Computed values

rhombohedral Pd3CuNi2In6 (No. 148) was studied in DFT-PBEsol, where its cell volume per atom equals 19 Å3/atom.
rhombohedral Be2Mg2Se3Te (No. 160) (uniaxial [1-100] strain of +1%) was studied in DFT (LDA), where its computed direct gap E_g,dir equals 1.014 eV.
Within DFT (r2SCAN), cubic MnCo3 (No. 221) is found to have a cell volume per atom of 12 Å3/atom.
Within DFT (LDA), trigonal Hg2PbSSe2 (No. 156) (remark: doubtful: the gap is so narrow that the bands may be crossed or inverted) is found to have a computed band gap of 0.0 eV.
Within rigid-ion Morse (force field), Ruddlesden-Popper barium orthostannate (No. 139) (uniaxial [100] strain of +4.5%) is found to have a cell volume per atom of 17 Å3/atom. Experiment gives unstrained Ba2SnO4 (I4/mmm) a volume of 16.17 Å³/atom (diffraction).
Within DFT-PBEsol, tetragonal NbNi2Zn (No. 123) is found to have an electrical resistivity at 300 K of 12 uOhm cm.
Within DFT-PBEsol, monoclinic KTl2TaO4 (No. 8) (-1.5% isotropic strain within the (001) plane) is found to have a frequency of the lowest Γ-point optical mode (negative values denote imaginary frequencies) of 23.19 1/cm, a direction-averaged optical dielectric constant of 4.276 and a n_∞ (orientational average) of 2.068.
Ga3PAsSb (Cm) was studied in hybrid DFT (HSE06), where its conduction-band effective mass equals 0.07 m0.
Within DFT-PBEsol, trigonal In2GaN3 (No. 164) is found to have a computed band gap of 0.4 eV.
tetragonal ordered Mg0.2Cd0.8Se (No. 119) was studied in DFT (LDA), where its formation energy from the elements equals -0.7 eV atom⁻¹.
Within PET-OMAD-S (machine-learned potential), rhombohedral ordered Sn0.2Si0.3Ge0.5 (No. 160) is found to have a cell volume per atom of 24 Å3/atom.
tetragonal Ca8AgAu3 (No. 89) was studied in AM05, where its cell volume per atom equals 29 Å3/atom.
Within DFT (r2SCAN), TaTiSi2C4 (P3m1) is found to have a DOS near E_F (about ±0.2 eV) of 0.279 states/eV per atom.
Within DFT-PBEsol, cubic TiCo4Pt (No. 216) is found to have a total magnetic moment per atom of 0.9 μB per atom.
Ca2ThTeS3 (Amm2) was studied in HLE17, where its computed band gap equals 1.9 eV.
HgZn4Te5 (R3m) was studied in DFT (LDA), where its cell volume per atom equals 29 Å3/atom.
Al6WO12 (R-3) was studied in PBEsol+U (remark: doubtful), where its hole eff. mass (directional harmonic avg.) equals 0.985 m0.
Within DFT (r2SCAN), Ge5C3 (Cm) (remark: without LO-TO splitting) is found to have a maximum zone-center phonon frequency (no LO-TO splitting) of 886 1/cm.
Sr6SiO8 (Fm-3m) was studied in mTASK, where its conduction-band effective mass equals 0.53 m0.
anti-ReO3 copper(I) nitride (+2.4% (110) biaxial strain, out-of-plane dimension fixed) was studied in PBEsol+U (remark: without LO-TO splitting), where its maximum zone-center phonon frequency (no LO-TO splitting) equals 644 1/cm. Experimentally, Cu3N (cubic anti-ReO3, Pm-3m) has a highest zone-centre phonon of 629.1 cm⁻¹ (film, FTIR reflectivity and transmissivity).
monoclinic Sr2Ag3Al (No. 8) was studied in DFT (LDA), where its computed band gap equals 0.0 eV.
Within DFT (LDA), TiIn (Pmma) (remark: doubtful: it includes the strain energy of another functional's geometry) is found to have a formation energy from the elements of -0.2 eV atom⁻¹.
Within DFT (LDA), tetragonal AlGa2PAs2 (No. 119) (uniaxial [100] strain of +3%) is found to have an elastic strain energy of 7.119 meV per atom and a uniaxial tensile stress (negative in compression) of 3.500 GPa.
Within SCAN, hexagonal HfAuAl (No. 187) (remark: doubtful: it includes the strain energy of another functional's geometry) is found to have a formation energy from the elements of -0.8 eV atom⁻¹.